{"formula": "orthorhombic ZnGeH6", "sg": "Imma, orthorhombic", "xc": "HSE06@PBE", "calculated band gap [eV]": 0.8}
{"formula": "tetragonal SrZnSi3", "sg": "I4mm, tetragonal", "xc": "GGA-PBE", "calculated band gap [eV]": 0.0}
{"formula": "YInGa4Al2N8", "sg": "Pm", "xc": "GLLB-SC", "calculated band gap [eV]": 2.7}
{"formula": "copper indium selenophosphate (CuInP2Se6)", "case": "atomically thin sheet", "xc": "HSE06", "calculated band gap [eV]": 1.6}
{"formula": "tetragonal Hf3TiO8", "sg": "P-4m2, tetragonal", "xc": "SCAN", "calculated band gap [eV]": 2.8}
{"formula": "tetragonal perovskite PTO", "case": "under biaxial strain of -1.5% in the (001) plane", "xc": "GW (G₀W₀@PBE)", "calculated band gap [eV]": 3.3}
{"formula": "monoclinic HfZrTi2Si2Ge2", "sg": "Pm, monoclinic", "case": "under biaxial strain of -1% in the (100) plane", "xc": "GGA-PBE", "calculated band gap [eV]": 0.0}
{"formula": "trigonal Zn6S5Se", "sg": "P3m1, trigonal", "xc": "GGA-PBEsol", "calculated band gap [eV]": 1.6}
{"formula": "rhombohedral tricalcium tungstate (Ca3WO6)", "sg": "R-3, rhombohedral", "case": "under biaxial strain of -2% in the (0001) plane", "xc": "HSE06@PBE", "calculated band gap [eV]": 5.3, "expt.": "unstrained Ca3WO6 (P21/c): band gap = 3.6 eV (powder, diffuse reflectance)"}
{"formula": "orthorhombic SnSi2CGe2", "sg": "Imm2, orthorhombic", "case": "+4.5% shear deformation between [001] and [100]", "xc": "WC", "calculated band gap [eV]": 0.0}
{"formula": "B3 aluminum arsenide", "case": "-0.75% [111] uniaxial strain", "xc": "GW (G₀W₀@PBE)", "calculated band gap [eV]": 2.0, "expt.": "unstrained AlAs (F-43m): band gap = 2.15 eV (300 K)"}
{"formula": "trigonal Mo2SeTe3", "sg": "P3m1, trigonal", "case": "+1.6% uniaxial deformation along [0001], cell otherwise fixed", "xc": "PBE0", "remark": "doubtful: the pseudopotential, basis or grid may have caused an error", "calculated band gap [eV]": 1.8}
{"formula": "monoclinic PtRu2CoSi4", "sg": "Pm, monoclinic", "xc": "GGA-PBE", "calculated band gap [eV]": 0.0}
{"formula": "SnGeO4", "sg": "Cmmm", "case": "+1.5% uniaxial strain along [100]", "xc": "TPSS", "calculated band gap [eV]": 0.7}
{"formula": "tetragonal Cd2ZnSe3", "sg": "I-4m2, tetragonal", "case": "under biaxial strain of -3% in the (001) plane", "xc": "PBE0@PBE", "calculated band gap [eV]": 2.1, "expt.": "unstrained Cd2ZnSe3 (alloy, P63mc): band gap = 1.99 eV (295 K, photoluminescence)"}
{"formula": "MgS", "sg": "P63mc", "xc": "GGA-PBE", "calculated band gap [eV]": 3.4}
{"formula": "wurtzite AlSb", "sg": "P63mc", "xc": "GW (G₀W₀@LDA)", "calculated band gap [eV]": 1.3, "expt.": "AlSb (zincblende, F-43m): band gap = 1.63 eV"}
{"formula": "Ba2OI2", "sg": "Cmmm", "xc": "HSE06", "calculated band gap [eV]": 3.7}
{"formula": "Pb2Pd", "sg": "I4/mmm", "xc": "TPSS", "calculated band gap [eV]": 0.0, "expt.": "Pb2Pd (I4/mcm): band gap = 0 eV (a metal, no gap)"}
{"formula": "MgCd2S3", "sg": "P63mc", "case": "+1% biaxial strain in the (10-10) plane", "xc": "HSE06@PBE", "calculated band gap [eV]": 2.5}
{"formula": "InGaAlN3", "sg": "Cm", "case": "+2.4% uniaxial strain along [100]", "xc": "HSE06@PBE", "calculated band gap [eV]": 2.2}
{"formula": "rhombohedral sodium yttrium fluoride (NaYF4)", "sg": "R-3m, rhombohedral", "xc": "GGA-PBEsol", "calculated band gap [eV]": 6.8}
{"formula": "Bi3AsSe6", "case": "atomically thin sheet, uniaxial strain ε_xx = +1.2%, x ∥ shortest lattice vector", "xc": "GGA-PBE", "calculated band gap [eV]": 0.6}
{"formula": "wurtzite tin carbide", "sg": "P6_3mc, hexagonal", "xc": "PBE0@PBE", "calculated band gap [eV]": 2.2}